WC run on lonsdaleite elemental silicon, uniaxially strained by -1% along [0001] (remark: without LO-TO splitting) finished: ω_max(Γ) = 516 cm⁻¹; vs expt.: unstrained Si (4-layer polytype, P63/mmc): highest zone-centre phonon 516 cm⁻¹ (powder, Raman at room temperature)
PBEsol run on Zn4SSe3 (space group Cm, No. 8), biaxial ε_∥ = -1.5%, (001) plane (remark: without LO-TO splitting) finished: ω_max(Γ) = 311 cm⁻¹
HSE06 run on L12 TiNi3 (space group Pm-3m) (remark: without LO-TO splitting) finished: ω_max(Γ) = 275 cm⁻¹
HSE06 run on Au3V (space group Pm-3m, No. 221) (remark: without LO-TO splitting) finished: ω_max(Γ) = 169 cm⁻¹
r²SCAN run on VLi3Te4 (space group P-43m, No. 215) (remark: without LO-TO splitting) finished: ω_max(Γ) = 372 cm⁻¹
HSE06 run on GaMgSrGe2 (space group I-4m2, No. 119) (remark: without LO-TO splitting) finished: ω_max(Γ) = 260 cm⁻¹
HISS run on Ni3Ag2Bi (space group P-6m2) (remark: without LO-TO splitting) finished: ω_max(Γ) = 239 cm⁻¹
EAM (force field) run on Pt3Fe2 (space group I4/mmm, No. 139), at the lattice parameters of Fe2Ni3 (remark: without LO-TO splitting) finished: ω_max(Γ) = 325 cm⁻¹
PBEsol run on Fe2TlNaO4 (space group C2, No. 5) (remark: without LO-TO splitting) finished: ω_max(Γ) = 668 cm⁻¹
Stillinger-Weber (force field) run on Hg5Se3Te2 (space group R3m) (remark: without LO-TO splitting) finished: ω_max(Γ) = 209 cm⁻¹
SevenNet-l3i5 (machine-learned potential) run on CuAgAu (space group Imm2, No. 44) (remark: doubtful: it relaxed to a cell whose proportions differ from the given one's by over 8%; without LO-TO splitting) finished: ω_max(Γ) = 156 cm⁻¹
r²SCAN run on RuAl2 (space group Fddd), -3% biaxial strain in the (001) plane, other dimensions held (remark: without LO-TO splitting) finished: ω_max(Γ) = 505 cm⁻¹